{"compound": "triclinic Pb2TeO5", "space_group": "P-1", "system": "neutral Te on the Pb site (Te_Pb) (site 2 of 2), 32-atom supercell", "method": "LAK", "computed maximum gap around the Fermi energy [eV]": 2.175, "computed energy gap between occupied and unoccupied states [eV]": 2.175}
{"compound": "trigonal MgPb2Se3", "space_group": "P-3m1", "system": "substitutional S on the Se site (S_Se) (site 3 of 4), 1 out of 18", "method": "r2SCAN+rVV10", "computed maximum gap around the Fermi energy [eV]": 0.427, "computed energy gap between occupied and unoccupied states [eV]": 0.427}
{"compound": "tetragonal ordered Mg0.25Cd0.75Te", "space_group": "I-42m", "system": "neutral interstitial O (O_i), 40-atom supercell", "method": "HSE06", "computed maximum gap around the Fermi energy [eV]": 1.981, "computed energy gap between occupied and unoccupied states [eV]": 1.981}
{"compound": "Cd8S3Se5", "space_group": "P3m1", "method": "DD-PBE0", "computed maximum gap around the Fermi energy [eV]": 1.752, "computed energy gap between occupied and unoccupied states [eV]": 1.752}
{"compound": "monoclinic ordered AlP0.2Sb0.8", "space_group": "Cm", "system": "substitutional As on the P site (As_P), 1 out of 5", "method": "HSE06", "computed maximum gap around the Fermi energy [eV]": 1.390, "computed energy gap between occupied and unoccupied states [eV]": 1.390}
{"compound": "ferroelectric LiNbO3", "method": "r2SCANh", "computed maximum gap around the Fermi energy [eV]": 4.836, "computed energy gap between occupied and unoccupied states [eV]": 4.836, "observed": "band gap = 4.0 eV (approximate)"}
{"compound": "rhombohedral GeI2", "space_group": "R-3m", "system": "neutral interstitial I (I_i), 36-atom supercell", "method": "LDA", "computed maximum gap around the Fermi energy [eV]": 1.092, "computed energy gap between occupied and unoccupied states [eV]": 0.000, "observed": "undoped GeI2 (P-3m1): band gap = 2.59 eV (optical measurement)"}
{"compound": "orthorhombic Zn3Sn2O7", "space_group": "Cmc2_1", "system": "neutral Sn-site vacancy (V_Sn), 48-atom supercell", "method": "HISS", "remark": "doubtful", "computed maximum gap around the Fermi energy [eV]": 2.103}
{"compound": "monoclinic LiFeSn2O6", "space_group": "C2/c", "system": "substitutional Ru on the Fe site (Ru_Fe), 1 out of 4", "method": "DSH", "remark": "not the ground state; doubtful", "computed maximum gap around the Fermi energy [eV]": 2.723}
{"compound": "orthorhombic ordered In0.5Ga0.5Se", "space_group": "Pmma", "method": "DD-r2SCANH", "computed maximum gap around the Fermi energy [eV]": 1.811, "computed energy gap between occupied and unoccupied states [eV]": 1.811}
{"compound": "BaBiSe3", "space_group": "P-1", "system": "neutral Ba interstitial, 30-atom cell", "method": "RS-DDH", "computed maximum gap around the Fermi energy [eV]": 0.961, "computed energy gap between occupied and unoccupied states [eV]": 0.961, "observed": "undoped BaBiSe3 (orthorhombic BaBiSe3 type, P212121): band gap = 0.9 eV (powder, 300 K, diffuse reflectance)"}
{"compound": "trigonal Pb4Sn2S3Te3", "space_group": "P3m1", "system": "substitutional Li on the Sn site (Li_Sn) (next to 3 S and 3 Te), 1 out of 6", "method": "HSE06", "computed maximum gap around the Fermi energy [eV]": 0.591, "computed energy gap between occupied and unoccupied states [eV]": 0.000}